Calculated properties

crystal, symmetry, case, method, remark, result, experiment
Pd2Tl3, P-3m1, -1.6% biaxial strain in the (10-10) plane, PBEsol, without LO-TO splitting, highest zone-center phonon 167 cm-1, -
monoclinic yttria, C2/m, +3.38% [100]/[010] shear strain, vdW-DF2, -, calculated smallest direct gap 4.309 eV, "unstrained Y2O3 (cubic, Ia-3): band gap = 5.6 eV"
tetragonal GaZn2Cd, P4/mmm, -, vdW-DF3-opt1, -, volume 17.4 Å³/atom, -
cubic Ni4PtZr, F-43m, P = 2.5 GPa, HSE06, -, lowest optical phonon at the zone centre (negative if imaginary) 128.9 cm⁻¹, -
AsSI, P21/m, -, vdW-DF3-opt1, -, volume 28.5 Å³/atom, -
YPd2B2C, I4/mmm, -, r²SCAN-L, -, formation energy -0.52 eV/atom, -
In3Al2As5, I-4m2, on the lattice of In3Al2P5, PBEsol, -, calculated smallest direct gap 0.825 eV, -
rhombohedral ordered Si1.5Ge1.5N4, R-3m, -, PBEsol, -, calculated band gap 1.65 eV, -
half-Heusler IrTiSb, F-43m, -, PBEsol, -, bulk modulus 173 GPa, -
orthorhombic Ga2In3P4As, Imm2, -, PBEsol, -, lowest optical phonon at the zone centre (negative if imaginary) 49.06 cm⁻¹, -
MgHgSn2P4, I-4, -, PET-OMAD-S (machine-learned potential), -, formation energy -0.14 eV/atom, -
tetragonal AlZn2Cd4, I4/mmm, -, HISS+SOC, -, density of states within about 0.2 eV of the Fermi level 0.327 states/eV per atom, -
cubic FeAlSr6O2, Fm-3m, uniaxial [111] strain of -1.5%, r2SCAN, doubtful, "uniaxial stress, positive in tension -1.092 GPa", -
cubic ordered Ca0.25Ba0.75, Fm-3m, -, MS-B86bl, -, volume 61.0 Å³/atom, -
tetragonal Zn2RuY3, P4/mmm, -, optB88-vdW, -, volume 21.6 Å³/atom, -
orthorhombic AuYCaTe3, Cmcm, -, PBEsol, -, volume 27.9 Å³/atom, -
rhombohedral AgCo3NbTa, R3m, -, HSE06, without LO-TO splitting, highest zone-center phonon 376 cm-1, -
rhombohedral ordered ZnSe0.5Te0.5, R-3m, cell parameters taken from Sn2SeTe, PET-OMAD-S (machine-learned potential), "doubtful: a control may not isolate what it is meant to, or may not be quite as described", lowest optical phonon at the zone centre (negative if imaginary) -32.54 cm⁻¹, -
Ca3MgAg5La3, Imm2, -, PBEsol, -, bulk modulus 49 GPa, -
Hf2Cu3Ga, R-3m, -, PBEsol, -, calculated band gap 0.00 eV, -
HgBe4S5, I-4m2, -, r2SCAN, doubtful, hole mass (harmonic mean over directions) 0.669 m_e, -
Li2ZnSiSe4, I-4, -, r2SCAN, without LO-TO splitting, highest zone-center phonon 413 cm-1, -
B2 CuPd, -, -, EAM (force field), -, volume 13.7 Å³/atom, volume = 13.34 Å³/atom (diffraction)
tetragonal Al3Sc2, P4/m, -, LDA, -, density of states within about 0.2 eV of the Fermi level 0.667 states/eV per atom, -
tetragonal CdLaHg4, P4/mmm, -, OFR2, -, density of states within about 0.2 eV of the Fermi level 0.591 states/eV per atom, -
L12-ordered Pt3Co, -, (001) plane strained biaxially by -1.5%, HSE06, -, volume 14.5 Å³/atom, unstrained Pt3Co (Pm-3m): volume = 14.06 Å³/atom (diffraction)
Na2TlBiI4Br2, P1, -, PBEsol, -, volume 38.2 Å³/atom, -
MnP-type zirconium monotelluride, Pnma, -, PET-OMat-S (machine-learned potential), -, lowest optical phonon at the zone centre (negative if imaginary) 79.73 cm⁻¹, -
cubic InCuAgSc, F-43m, (001) plane strained biaxially by -2%, PET-OMat-S (machine-learned potential), without LO-TO splitting, highest zone-center phonon 206 cm-1, -
In2B4As3Sb3, P3m1, -, PBEsol, -, formation energy 0.29 eV/atom, -
monoclinic Sr3Ba3O2Se4, C2, -, MACE-MPA-0+D3(BJ) (machine-learned potential), without LO-TO splitting, highest zone-center phonon 248 cm-1, -
Cs4AuBr2Cl, P2/m, -, PBEsol, -, bulk modulus 12 GPa, -